| formula | symmetry | case | functional | remark | result | experiment |
|---|---|---|---|---|---|---|
| rhombohedral Li<sub>4</sub>HgSb<sub>2</sub> (lithium mercury antimonide) | R-3m, #166 | - | PBEsol | - | V/N 25.3 Å^3/atom | - |
| monoclinic Rb<sub>2</sub>TlInBr<sub>4</sub> (rubidium thallium indium bromide) | P2/m, #10 | - | PBEsol | - | minimum optical phonon frequency ω<sub>min</sub> at the Γ point (imaginary modes negative) 20.43 cm^-1; mean high-frequency relative permittivity 3.652; n<sub>∞</sub> (orientational average) 1.911 | - |
| WC-type HfS | P-6m2, #187 | (11-20) biaxial strain, ε = -1.2% | PET-MAD-S 1.6 (machine-learned potential) | - | V/N 16.8 Å^3/atom | - |
| tetragonal Y<sub>4</sub>AsS<sub>3</sub> | I4/mmm, #139 | cell parameters taken from Y<sub>4</sub>SbS<sub>3</sub> | r2SCAN | - | average distance from each atom to its closest neighbor 2.847 angstrom; average As-site bond length (6 nearest neighbors) 2.863 angstrom | - |
| Sc2MoAl5 | I4mm | - | PBEsol | - | electronic density of states near the Fermi level (within about 0.2 eV) 0.481 states/eV per atom | - |
| cubic intermetallic BaSrAuBi | F-43m, #216 | - | PET-MAD-S 1.6 (machine-learned potential) | - | minimum optical phonon frequency ω<sub>min</sub> at the Γ point (imaginary modes negative) 40.13 cm^-1 | - |
| rhombohedral Hg<sub>2</sub>AlBiO<sub>6</sub> (mercury aluminum bismuth oxide) | R3, #146 | - | PBEsol | - | electronic density of states near the Fermi level (within about 0.2 eV) 0.398 states/eV per atom; Voigt–Reuss–Hill shear modulus 18.58 GPa; Young's modulus (Voigt–Reuss–Hill average) 52.95 GPa; elastic stiffness coefficient c<sub>11</sub> 231.5 GPa; elastic stiffness coefficient c<sub>12</sub> 116.5 GPa; elastic stiffness coefficient c<sub>13</sub> 77.01 GPa | - |
| RbLi2As | R-3m | - | r2SCAN | - | formation energy -0.72 eV per atom | - |
| CoSnCl4F2 | P-1 | - | SevenNet-0 (machine-learned potential) | - | Voigt–Reuss–Hill shear modulus 15.05 GPa; Young's modulus (Voigt–Reuss–Hill average) 37.48 GPa; highest Γ-point phonon frequency of the simulation cell 454.1 cm^-1; Poisson's ratio ν<sub>H</sub> in the Hill approximation 0.246; isotropic aggregate V<sub>P</sub> 3.716 km s⁻¹; shear sound speed (polycrystalline) 2.158 km s⁻¹ | - |
| tetragonal AgAlTe<sub>2</sub> (silver aluminum telluride) | I-42d, #122 | - | PET-OMat-S (machine-learned potential) | - | V/N 31.5 Å^3/atom | volume = 29.31 Å³/atom (diffraction) |
| hexagonal Y<sub>2</sub>Ni<sub>2</sub>Te (yttrium nickel telluride) | P-6m2, #187 | (0001) biaxial strain, ε = -2% | HSE06 | - | V/N 21.9 Å^3/atom | - |
| La4Ni4As2SbP | Imm2 | - | PBEsol | doubtful: the cell and its end members may not have kept one structure | mixing energy relative to La<sub>2</sub>Ni<sub>2</sub>AsP and La<sub>2</sub>Ni<sub>2</sub>AsSb in the P-6m2 structure -2.032 meV per atom | - |